| Formula | Symmetry | Case | measured | Theory | Remark | Result |
|---|---|---|---|---|---|---|
| orthorhombic Li$_2$CdSnS$_4$ | Pmn2$_1$, No. 31 | +2.4% isotropic strain within the (001) plane | unstrained Li2CdSnS4 (Pmn21): volume = 22.48 Å³/atom (296 K, diffraction) | PET-MAD-S 1.6 (machine-learned potential) | - | atomic volume 23.6 Å³ per atom |
| SnPtS4 | C2/m | -2% biaxial strain in the (100) plane | - | PBE0@PBE | - | calculated direct band gap 2.722 eV |
| InGaAl2N4 | P-42m | at 5 GPa | - | DFT (PBE) | without LO-TO splitting | highest-frequency Γ mode without LO–TO splitting 675 cm^-1 |
| monoclinic GaSi$_{11}$ | Cm, No. 8 | - | - | DFT-LDA | - | ΔH$_f$ 0.25 eV per atom |
| Ge2SbAlTe5 | P3m1 | P3m1 order with 10% unlike pairs | - | rev-vdW-DF2 | - | mean density of states in a window of roughly ±0.4 eV centred on E$_F$ 0.348 states/eV per atom; relative energy vs. the P3m1 ordering with 20% heteroatomic pairs 22.65 meV per atom |
| Heusler Cu$_2$CoSn | - | under 8 GPa pressure | - | MACE-MPA-0 (machine-learned potential) | - | atomic volume 13.2 Å³ per atom |
| elpasolite Rb2NaAlF6 | Fm-3m | - | - | PBE+D3(BJ) | doubtful | hole effective mass m$_h$* harmonically averaged over directions 4.391 m_e |
| monoclinic TiRu$_3$O$_8$ | C2/m, No. 12 | - | - | MACE-MPA-0 (machine-learned potential) | - | bulk modulus B 215 GPa |
| wurtzite CdTe | - | -1% uniaxial deformation along [1$\bar{1}$00] | unstrained CdTe (phase not stated): electron mass = 0.096 m_e (at Γ) | DFT-LDA | - | electron effective mass 0.06 m_e |
| rhombohedral ordered FeGe$_{0.25}$Si$_{0.75}$ | R3, No. 146 | -1% isotropic strain within the (0001) plane | - | DFT (PBEsol) | doubtful: the gap is so narrow that the bands may be crossed or inverted | calculated energy band gap 0.06 eV |
| WSe$_2$ | - | sheet, biaxially strained in plane by +4% | - | DFT (PBEsol) | without LO-TO splitting | highest-frequency Γ mode without LO–TO splitting 296 cm^-1 |
| bcc As | - | - | As (R-3m): volume = 21.53 Å³/atom (diffraction) | PBE+D3 | - | atomic volume 18.7 Å³ per atom |